Calculated properties

Nb6PbS16 (Amm2, #38) by PBEsol → N(E) within ~0.4 eV of E_F 0.354 states/eV per atom
BaF6S (C2, #5) by PBEsol → strong-absorption onset (α = 10 μm⁻¹) 4.384 eV, reflectance R at λ = 589 nm 6.739 %, index of refraction at 589 nm 1.701, optical constant k at λ = 589 nm 0.000, index of refraction at 193 nm 1.536, optical constant k at λ = 193 nm 0.683
As2O8PbTi (C2/m, #12) by DD-PBE0 → calculated E_g 4.4 eV
C5H3I2N (Fmm2, #42), +0.75% axial strain in the [100] direction by PET-OMat-S+D3(BJ) (machine-learned potential) → atomic volume 16 Å³/atom; vs expt.: unstrained C5H3I2N (Fmm2): volume 16.30 Å³/atom (148 K, diffraction)
CaCo3CuB (P6/mmm) by PBEsol+DMFT → calculated E_g 0.0 eV
WMo3S6Se2 (Imm2) by SevenNet-0+D3(BJ) (machine-learned potential) → minimum optical phonon frequency ω_min at the Γ point (imaginary modes negative) 24.67 1/cm
Sr2HfTiSe6 (P4mm) by r2SCAN → theoretical density 5.399 g/cm^3, mean NN distance 2.667 angstrom, unit-cell edge length a 5.107 angstrom, c 10.32 angstrom, mean distance d_avg of the 6 nearest atoms from the Ti site 2.552 angstrom
O4SiTi (P21, #4) by r2SCAN (remark: doubtful) → direction-averaged hole mass m_h (harmonic mean) 2.887 mₑ
fluorite-type O2Sn (Fm-3m, #225) by PBEsol → formation energy -1.5 eV per atom; vs expt.: O2Sn (tetragonal, P42/mnm): formation enthalpy -580.7 kJ/mol (298 K)
Co3Ge4Pd (C2/m, #12) by PBEsol → Θ_D (elastic) 396.1 K
Co3Ni (P-6m2, #187), (0001) biaxial strain, ε_∥ = +1%, ε_⊥ = 0 by PBEsol → mean NN distance 2.453 angstrom, shortest Ni–X distance (X in the first shell) 2.463 angstrom, maximum first-shell bond length around nickel 2.487 angstrom
Xe (P63/mmc, #194), external pressure of 4 GPa by HISS → calculated minimum vertical band gap 8.123 eV; vs expt.: Xe (solid, Fm-3m) at ambient pressure: band gap 9.3 eV (55 K)
ordered CdSe0.125Te0.875 (R3m, #160) by MACE-MPA-0 (machine-learned potential) → Hill shear modulus 11.87 GPa, modulus of elasticity (Hill average) 31.86 GPa, c11 53.52 GPa, c12 25.41 GPa, c13 21.56 GPa, c33 58.35 GPa
C17H15NO4 (P1, #1) by r²SCAN0 → calculated E_g 4.4 eV
Mo2Ta (Fd-3m, #227) by PBEsol → atomic volume 17 Å³/atom
VB (Pnma), on the lattice of MnB by PBEsol → mean NN distance 1.955 angstrom, mean distance d_avg of the 7 nearest atoms from the V site 2.157 angstrom